Simulation summary

When monoclinic Sn2CdHgSe4 [P2/m] is calculated with PBEsol, the V/N is 24.8 Å³/atom.

When NiGaSi2O6 [R3] (R3 order with 50% unlike pairs) is calculated with r2SCAN, the V/N is 10.2 Å³/atom.

We ran RPA@r2SCAN on tetragonal V2Ru3 [I4/mmm] and found that its formation energy per atom is -0.17 eV/atom.

When rhombohedral ordered In0.4Al0.6P [R3m] (under biaxial strain of +1% in the (0001) plane) is calculated with PET-MAD-S 1.6 (machine-learned potential), the strain energy E_s is 2.391 meV/atom and the mean in-plane stress (negative in compression) is 1.621 GPa.

We ran PET-OMAD-S (machine-learned potential) on La6HfNbBi10 [P-31m] and found that its C44 is 22.14 GPa, its Hill-averaged Poisson ratio is 0.309, its polycrystalline longitudinal elastic wave velocity v_l is 2.877 km/s, its aggregate shear-wave velocity V_S is 1.512 km/s and its Debye temperature from elastic constants is 163.6 K.

We ran r2SCAN on hexagonal CaPt6B2 [P6/mmm] and found that its formation energy per atom is -0.64 eV/atom.

We ran HSE06+D3(BJ) on triclinic C6H10Cl4N4Pd [P-1] and found that its calculated lowest direct bandgap is 3.558 eV.

We ran SCAN on rhombohedral Mg2AgO6Br [R3] (constrained to the Mg2AgO6I lattice) and found that its reflectivity at 589 nm is 27.38 %, its index of refraction at 589 nm is 2.550, its extinction coefficient κ (λ = 589 nm) is 1.201, its index of refraction at 193 nm is 1.168 and its extinction coefficient κ (λ = 193 nm) is 1.725.

We ran HSE06+D3(BJ) on orthorhombic C3H5P3O8 [Cmc21] and found that its calculated E_g is 6.78 eV.

When orthorhombic Cu3Ag2Zn [Cmmm] is calculated with PBEsol, the calculated E_g is 0.00 eV.

When trigonal Cd3Be5S4Se4 [P3m1] is calculated with HSE06, the electron effective mass m* is 0.31 mₑ.

We ran PBEsol on cubic Rb2MnFeC6N6 [Fm-3m] (uniaxial strain ε = -1% along [111]) and found that its magnetic moment per atom is 0.06 μ_B/atom.

When hexagonal CaHgGe [P63mc] is calculated with PET-MAD-S 1.6 (machine-learned potential), the Debye temperature from elastic constants is 227.6 K.

We ran optB88-vdW on trigonal TiS2O6 [P-3m1] (remark: doubtful) and found that its electron effective mass m* is 1.44 mₑ.

When hexagonal MnCo3 [P63/mmc] (under biaxial strain of -1% in the (0001) plane) is calculated with r2SCAN-L, the D(E) averaged from about 0.2 eV below to about 0.2 eV above E_F is 1.254 states/eV per atom, the electron spin polarization in an energy window around E_F is 61.82 % and the largest on-site spin moment is 1.675 μ_B. In experiments on unstrained Co0.75Mn0.25 (alloy, Fm-3m), the ordered moment is 0.6 μB (for Co, average moment).

When cubic Cu6SnWS8 [F-43m] is calculated with PBEsol, the V/N is 19.3 Å³/atom.

When orthorhombic TaPt6Pb [Cmmm] (atomic ordering with Cmmm symmetry) is calculated with PET-OMat-S (machine-learned potential), the formation energy per atom is -0.35 eV/atom.

We ran optPBE-vdW on tetragonal mercurous fluoride [I4/mmm] (at a pressure of 1 GPa) (remark: without LO-TO splitting) and found that its top zone-centre optical mode is 318 1/cm.

We ran r2SCAN on monoclinic Y4Au4SiGe3 [Cm] (under biaxial strain of -1.2% in the (010) plane) and found that its D(E) averaged from about 0.4 eV below to about 0.4 eV above E_F is 0.389 states/eV per atom, its strain energy E_s is 2.786 meV/atom and its mean in-plane stress (negative in compression) is -1.848 GPa.

When hexagonal Zn4AlGaO7 [P63/mmc] (under biaxial strain of +1.5% in the (0001) plane) is calculated with PBEsol+D3, the calculated E_g is 1.38 eV.

When hexagonal Ti3GeN2 [P63/mmc] is calculated with MACE-MPA-0 (machine-learned potential), the formation energy per atom is -1.42 eV/atom.

We ran PBEsol on Pb2HgSn3S6 [C2/m] (remark: doubtful: the gap is so narrow that the bands may be crossed or inverted) and found that its calculated E_g is 0.11 eV.

We ran HSE06@PBE on orthorhombic Sr2Ge [Pnma] and found that its calculated E_g is 0.85 eV.

When rhombohedral K5HCl4 [R-3m] is calculated with PET-MAD-S 1.6 (machine-learned potential), the formation energy per atom is -1.86 eV/atom.

We ran GLLB-SC on trigonal W2Mo2SeTe7 [P3m1] (uniaxial strain ε = -1% along [1-100]) and found that its electron effective mass m* is 0.74 mₑ.

We ran r2SCAN on Mn2B [I4/mcm] (at 4 GPa) and found that its volume change is -1.123 %.

We ran r2SCAN+rVV10 on cubic Cr11Si5 [Pm-3m] (remark: doubtful) and found that its calculated E_g is 0.00 eV.

We ran PBEsol on rhombohedral Sn4CdSe2Te3 [R3m] and found that its formation energy per atom is -0.34 eV/atom.

When tetragonal Pt5Cu [P4/mmm] is calculated with PBEsol, the V/N is 14.4 Å³/atom.

When tetragonal VFeCoGa [P42/mmc] is calculated with PBEsol+DMFT, the maximum PM-phase persistent d-shell moment is 0.462 μ_B, the max. instantaneous d moment is 1.779 μ_B and the ratio of the quasiparticle effective mass to the band mass is 1.717.

When monoclinic silica [P21/c] is calculated with r2SCAN (remark: doubtful), the direction-averaged hole mass m_h (harmonic mean) is 2.948 mₑ.

We ran LDA on CsRbWO4 [I-4] (remark: doubtful) and found that its direction-averaged hole mass m_h (harmonic mean) is 4.499 mₑ.